## ordered SnZnS₁.₅Se₀.₅ (space group P3m1, #156)
HSE06 results
remark: without LO-TO splitting
ω_max(Γ): 312 1/cm

## fluorite-type Al₂Cu (space group Fm-3m, #225)
PET-OMAD-S (machine-learned potential) results
remark: without LO-TO splitting
ω_max(Γ): 283 1/cm

## InS (indium monosulfide) (space group R-3m, #166), -2% biaxial strain in the (0001) plane
r²SCAN+D3(BJ) results
remark: without LO-TO splitting
ω_max(Γ): 310 1/cm
expt.: unstrained InS (Pnnm): highest zone-centre phonon = 317.6 cm⁻¹ (single crystal, 300 K, Raman scattering)

## Al1 Br1 Hg1 S1 (space group P3m1, #156)
vdW-DF3-opt2 results
remark: without LO-TO splitting
ω_max(Γ): 496 1/cm

## ScGeTe3 (space group P-31m)
rVV10 results
remark: without LO-TO splitting
ω_max(Γ): 270 1/cm

## In1 Zr3 (space group P6₃/mmc, #194)
HSE12s results
remark: without LO-TO splitting
ω_max(Γ): 210 1/cm

## monoclinic barium bismuthate (space group C2/m, #12)
PBEsol results
remark: without LO-TO splitting
ω_max(Γ): 480 1/cm
expt.: highest zone-centre phonon = 570 cm⁻¹ (monoclinic distorted perovskite, Raman scattering)

## CaMgPH (space group R-3m)
r²SCAN results
remark: without LO-TO splitting
ω_max(Γ): 1178 1/cm

## Ag2In2Sb (space group P-3m1)
MACE-MPA-0 (machine-learned potential) results
remark: without LO-TO splitting
ω_max(Γ): 113 1/cm

## Bi1 Se1 Zr1 (space group Immm, #71)
LDA results
remark: without LO-TO splitting
ω_max(Γ): 228 1/cm

## RuPtP (space group F-43m)
r²SCAN results
remark: without LO-TO splitting
ω_max(Γ): 313 1/cm

## Ag1 Sn1 Y2 (space group P4/mmm, #123)
HSE06 results
remark: without LO-TO splitting
ω_max(Γ): 181 1/cm

## Al1 Au3 Zn2 (space group Cmmm, #65)
PBEsol results
remark: without LO-TO splitting
ω_max(Γ): 256 1/cm

## SnGeO4 (space group I-4m2)
r²SCAN results
remark: without LO-TO splitting
ω_max(Γ): 813 1/cm

## Br6 Li2 P1 Tl1 (space group R-3, #148)
PET-OMat-S (machine-learned potential) results
remark: without LO-TO splitting
ω_max(Γ): 318 1/cm

## N1 Zn1 (space group F-43m, #216), on the lattice of CoN
PBEsol results
remark: without LO-TO splitting
ω_max(Γ): 633 1/cm